DFT results

HSE predicts that monoclinic La2MoO6 (C2/c) has a calculated bandgap of 3.7 eV. When La2MoO6 (I-42m) is measured, the band gap is 3.65 eV (powder, absorption edge from reflection spectrum).
HSE predicts that monoclinic AgC12N2H8Cl (C2) has a calculated minimum direct band gap of 2.64 eV and a calculated band-gap energy (incl. SOC) of 2.57 eV.
r²SCAN gives the Mössbauer hyperfine parameters of 119Sn in monoclinic PtAu3Sn6 (P21/c) a ⟨δ⟩ relative to CaSnO3 or SnO2 of 2.32 mm/s.
r²SCAN+rVV10 shifted to the HSE06 gap predicts that monoclinic C8H18S2Te (C2/c) has a refractive index at 589 nm nearly normal to the bc plane of 1.76, an index of refraction for b-polarized light (589 nm) of 1.89 and a refractive index (589 nm, 6° from c) of 2.06.